{"compound": "Rb2LaYO4", "space_group": "P2/m", "method": "DFT-PBEsol", "computed band-gap energy [eV]": 3.07}
{"compound": "LiNbO2", "space_group": "R3m", "method": "DFT-PBEsol", "volume per atom [Å³ per atom]": 9.5, "measured": "LiNbO2 (P63/mmc): volume = 9.66 Å³/atom (diffraction)"}
{"compound": "Ba3SrTaNbO9", "space_group": "P3m1", "method": "N12", "remark": "doubtful: it includes the strain energy of another functional's geometry", "ΔEf [eV per atom]": -2.91}
{"compound": "trigonal In6NP2As3", "space_group": "P3m1", "system": "biaxial ε∥ = -2%, (0001) plane", "method": "DFT-PBEsol", "volume per atom [Å³ per atom]": 24.3}